Calculated properties

We ran DFT-PBEsol on the (11-20) surface of MgHgZnS3 [P3m1, no. 156] (7.9 Å film) and found that its ionization potential (IP) is 6.0 eV.
We ran DFT-PBE on the (100) surface of ScTaO4 [I-4m2, no. 119] (3.9 Å film) and found that its ionization potential (IP) is 7.3 eV.
We ran vdW-DF2 on the (010) surface of SnGeS2 [Cm, no. 8] (5.9 Å film) and found that its ionization potential (IP) is 4.9 eV.
When the (100) surface of Zn5S3Se2 [C2, no. 5] (8.6 Å film) is calculated with DFT-PBEsol, the ionization potential (IP) is 5.7 eV.
When a two-dimensional (2D) nanosheet of 2H-WSSe (1 layer) is calculated with PBE+D3(BJ) (remark: doubtful), the ionization potential (IP) is 5.0 eV.
When the (010) surface of CdZn4S4Te [R3m, no. 160] (8.0 Å film) is calculated with DFT-PBE, the ionization potential (IP) is 5.5 eV.
When the (110) surface of zinc blende ZnS [F-43m, no. 216] (15.4 Å film) is calculated with DFT-r2SCAN, the ionization potential (IP) is 6.3 eV. As measured, it has an ionisation energy of 7.5 eV ((110) face, photoemission).
When the (100) surface of Li2GeO3 [Cmc2_1, no. 36] (4.8 Å film) is calculated with DFT-r2SCAN, the ionization potential (IP) is 6.3 eV.
We ran DFT-PBE on the (010) surface of AlIn5As6 [Cm, no. 8] (19.2 Å film) and found that its ionization potential (IP) is 4.8 eV.
When a two-dimensional (2D) nanosheet of GeCr2SiSe6 is calculated with DFT-PBE, the ionization potential (IP) is 5.7 eV.
We ran DFT-PBE on the (11-20) surface of CuPt-ordered InGaSb2 (6.8 Å film) and found that its ionization potential (IP) is 4.6 eV.
We ran r2SCAN+D3(BJ) on a two-dimensional (2D) nanosheet of W2S3Se [Pm, no. 6] (2 layers) (remark: doubtful) and found that its ionization potential (IP) is 5.4 eV.